Computed values

When tetragonal lithium niobate [P4mm, tetragonal] is calculated with vdW-DF3-opt2, the cell volume per atom is 12.6 Å³/atom. As measured, LiNbO3 (R3c) has a volume of 10.62 Å³/atom (293 K, diffraction).

We ran GAM on A15 V3Ga [Pm-3n] (remark: without LO-TO splitting) and found that its top zone-centre optical mode is 303 cm-1.

We ran PBEsol on cubic HfAl7 intermetallic [Fm-3m, cubic] and found that its lowest zone-center optical phonon frequency (negative if imaginary) is 88.06 cm-1, its total EPC strength λ is 0.586 and its electronic mean free path at room temperature is 6.987 nm.

When tetragonal Ta8Au intermetallic [I4/mmm, tetragonal] is calculated with PBEsol, the second-order elastic constant C33 is 283.8 GPa, the second-order elastic constant C44 is 89.76 GPa, the Poisson's ratio from the Hill-averaged bulk and shear moduli is 0.341, the longitudinal sound velocity vl (polycrystalline) is 4.254 km/s, the polycrystalline transverse sound velocity is 2.089 km/s and the Debye temperature derived from elastic moduli is 268.8 K.

When NbRh2Al3 [P4/mmm] (-1% biaxial strain in the (001) plane) is calculated with PBEsol, the cell volume per atom is 14.1 Å³/atom.

When SnGe3C8 [P3m1] is calculated with HSE06, the calculated electronic band gap is 0.00 eV.

When orthorhombic titanium tantalum carbide (TiTa2C2) [Immm, orthorhombic] is calculated with BEEF-vdW, the formation energy per atom is -0.66 eV atom⁻¹.

When monoclinic hafnium molybdenum titanium nitride (HfMo2TiN2) [Pm, monoclinic] (at the lattice parameters of HfZr2TiN2) is calculated with PBEsol, the intrinsic resistivity at 300 K is 87.7 micro-ohm cm.

We ran PBEsol on tetragonal BaZn2InSn intermetallic [I-4m2, tetragonal] and found that its lowest zone-center optical phonon frequency (negative if imaginary) is 71.79 cm-1, its phonon contribution to the basal-plane electrical resistivity at room temperature is 15.40 micro-ohm cm, its phonon resistivity ρph parallel to c at room temperature is 38.11 micro-ohm cm, its total EPC strength λ is 0.430 and its electronic mean free path at room temperature is 8.348 nm.

We ran SevenNet-0 (machine-learned potential) on ScCa2BiO6 [R3] and found that its GH is 55.83 GPa, its modulus of elasticity (Hill average) is 144.7 GPa, its second-order elastic constant C11 is 217.3 GPa, its second-order elastic constant C12 is 104.4 GPa, its second-order elastic constant C13 is 78.36 GPa and its second-order elastic constant C33 is 143.3 GPa.

We ran GW (G0W0@PBEsol) on rhombohedral scandium zinc aluminum oxide (ScZn3AlO6) [R3m, rhombohedral] and found that its calculated electronic band gap is 3.92 eV.

When tetragonal Li2RaGeSe4 [I-42m, tetragonal] is calculated with r2SCAN+D3(BJ)-ATM, the cell volume per atom is 26.5 Å³/atom.

We ran PBEsol on tetragonal Ca2FeO2F2 [I4/mmm, tetragonal] (remark: doubtful) and found that its second-order elastic constant C44 is 41.61 GPa, its Poisson's ratio from the Hill-averaged bulk and shear moduli is 0.247, its longitudinal sound velocity vl (polycrystalline) is 6.606 km/s, its polycrystalline transverse sound velocity is 3.829 km/s and its Debye temperature derived from elastic moduli is 549.5 K.

When Cd5HgZn2Te8 [P3m1] is calculated with PBEsol, the calculated minimum vertical band gap is 0.334 eV.

When cubic cesium strontium osmium oxide (Cs2SrOsO6) [Fm-3m, cubic] is calculated with PBEsol, the lowest zone-center optical phonon frequency (negative if imaginary) is 82.09 cm-1 and the optical birefringence (extraordinary minus ordinary) is 0.000.

We ran HSE06 on rhombohedral In2Ga2PAs3 [R3m, rhombohedral] (at 1 GPa) and found that its calculated minimum vertical band gap is 0.656 eV.

When hexagonal MgLaCu2 intermetallic [P63/mmc, hexagonal] is calculated with optB88-vdW (remark: doubtful: it includes the strain energy of another functional's geometry), the formation energy per atom is -0.18 eV atom⁻¹.

We ran PBEsol on tetragonal BaMg2AgAu intermetallic [I4mm, tetragonal] (remark: without LO-TO splitting) and found that its top zone-centre optical mode is 245 cm-1.

When cubic barium hexafluorozirconate [Fm-3m, cubic] is calculated with LDA, the cell volume per atom is 23.3 Å³/atom. When BaZrF6 (Cmme) is measured, the volume is 15.02 Å³/atom (293 K, diffraction).

We ran HSE06 on rhombohedral cadmium telluride [R3m, rhombohedral] and found that its calculated electronic band gap is 1.53 eV. As measured, CdTe (F-43m) has a band gap of 1.5 eV (bulk).

We ran r2SCAN on orthorhombic sodium gold sulfide (NaAuS) [Cmcm, orthorhombic] and found that its mh* (harmonic average over directions) is 0.789 m_e.

When tetragonal titanium indium antimonide (TiInSb) [P4/nmm, tetragonal] is calculated with r2SCAN+SOC, the cell volume per atom is 21.8 Å³/atom.

We ran SevenNet-0+D3(BJ) (machine-learned potential) on orthorhombic Lu4S3O4 [Amm2, orthorhombic] and found that its bulk modulus B is 101 GPa.

When L12-ordered AgCu3 is calculated with HSEsol (remark: without LO-TO splitting), the top zone-centre optical mode is 221 cm-1.

When hexagonal tantalum diselenide [P-6m2, hexagonal] (biaxially strained by -1% in the (0001) plane) is calculated with rVV10 (remark: without LO-TO splitting), the top zone-centre optical mode is 257 cm-1.

When wurtzite magnesium selenide [P63mc, hexagonal] (+0.75% [1-100] uniaxial strain) is calculated with PET-OMat-S+D3(BJ) (machine-learned potential) (remark: without LO-TO splitting), the top zone-centre optical mode is 295 cm-1.

When trigonal yttrium gold copper germanide (Y2AuCuGe2) [P3m1, trigonal] is calculated with PBEsol, the second-order elastic constant C33 is 124.6 GPa, the second-order elastic constant C44 is 70.14 GPa, the direction-averaged Drude plasma frequency is 1.635 eV, the intraband plasma energy for polarisation parallel to the basal plane is 1.861 eV, the mean ρ0 × λ over crystal directions is 83.83 10⁻¹⁶ Ω m² and the ρλ perpendicular to the c-axis is 67.61 10⁻¹⁶ Ω m².

We ran r2SCAN on cubic ZnPd2Cu intermetallic [Fm-3m, cubic] (biaxially strained by +0.8% in the (110) plane) and found that its lowest zone-center optical phonon frequency (negative if imaginary) is 151.8 cm-1.

We ran HSE06 on Ga4AlP2As3 [R3m] and found that its calculated electronic band gap is 1.90 eV.

We ran r2SCAN on triclinic CdGaAlSSe3 [P1, triclinic] (biaxially strained by -1% in the (001) plane) (remark: without LO-TO splitting) and found that its top zone-centre optical mode is 419 cm-1.

When hexagonal BaHfAu2Ga2 intermetallic [P-6m2, hexagonal] is calculated with r2SCAN, the a-axis length is 4.476 Å, the c is 7.894 Å, the ρ_calc is 10.30 g/cm^3 and the mean NN distance is 2.807 Å.

When rhombohedral Rb3NbSeTe3 [R3m, rhombohedral] (biaxially strained by -1.2% in the (0001) plane) is calculated with PBEsol (remark: doubtful), the direction-averaged optical dielectric constant is 5.302 and the polarization-averaged long-wavelength refractive index is 2.303.